Simulation summary

HSE06 hybrid DFT predicts that KAlP2 (potassium aluminum phosphide) (space group P2_12_12_1, No. 19) has a V/N of 25.3 Å³ per atom.
r2SCANh gives Ag31Au(SO4)8Te8 (space group R3) a V/N of 16.7 Å³ per atom.
r2SCAN meta-GGA predicts that ferroelectric perovskite TiCdO3 (space group Pna2_1, No. 33) has a V/N of 11.0 Å³ per atom. In experiments on it, the volume is 11.03 Å³/atom (diffraction).
r2SCAN meta-GGA predicts that Ca2C3 (calcium carbide) (space group I-43d, No. 220) has a V/N of 15.1 Å³ per atom.
r2SCAN+rVV10 predicts that ordered Mg0.6Hg0.4Se (space group I-4m2, No. 119) has a V/N of 27.2 Å³ per atom.
r2SCAN meta-GGA gives intermetallic IrPd2Al2Pb (space group I4/mmm, No. 139) a V/N of 17.6 Å³ per atom.
r2SCAN meta-GGA gives MgRuSi (space group Fdd2) a V/N of 13.9 Å³ per atom.
r2SCAN meta-GGA predicts that Na4Zr3O8 (space group P4132) has a V/N of 13.4 Å³ per atom.
r2SCAN meta-GGA gives ZnBeO2 (zinc beryllium oxide) (space group I-42d, No. 122) a V/N of 9.0 Å³ per atom.
r2SCAN meta-GGA predicts that Hf5NbSi10As2 (space group P21/m) has a V/N of 16.4 Å³ per atom.
GGA-PBEsol gives ScCuSb (scandium copper antimonide) (space group P6_3mc, No. 186) a V/N of 19.6 Å³ per atom.
r2SCAN meta-GGA gives TmPt (space group P63/mmc) a V/N of 22.3 Å³ per atom.
r2SCAN meta-GGA gives Zr3Ni3Sb4 (zirconium nickel antimonide) (space group I-43d, No. 220) a V/N of 18.8 Å³ per atom. As measured, it has a volume of 18.60 Å³/atom (295 K, diffraction).
r2SCAN+rVV10 gives TlDyS2 (space group R-3m) a V/N of 25.6 Å³ per atom.
r2SCAN meta-GGA gives intermetallic Tc2CoRu (space group Pmmn, No. 59) a V/N of 12.9 Å³ per atom.
r2SCAN+rVV10 predicts that MoAl2MgTe2S4 (space group R3m, No. 160) has a V/N of 22.2 Å³ per atom.
r2SCAN+rVV10 gives Ga4Ge9P10Te3 (space group Pm-3, No. 200) a V/N of 20.6 Å³ per atom.
r2SCAN+rVV10 predicts that BaIn2Se4 (space group Pnma) has a V/N of 26.7 Å³ per atom.
r2SCANh gives Bi12In19ReO48 (bismuth indium rhenium oxide) (space group C2, No. 5) a V/N of 14.7 Å³ per atom.
rev-vdW-DF2 predicts that Ge3As2Te6 (space group C2/m, No. 12) has a V/N of 28.0 Å³ per atom.
r2SCAN meta-GGA predicts that Th5N6H2 (space group R-3m) has a V/N of 16.1 Å³ per atom.
HSE06 hybrid DFT predicts that IrSnZnMgSbO8 (space group P2_1, No. 4) has a V/N of 11.8 Å³ per atom.
r2SCAN meta-GGA gives Ni6Sn2Si (nickel tin silicide) (space group P-62m, No. 189) a V/N of 13.2 Å³ per atom.
r2SCAN meta-GGA gives Co3BeGe2 (cobalt beryllium germanide) (space group P-6m2, No. 187) (NM calculation) a V/N of 12.6 Å³ per atom.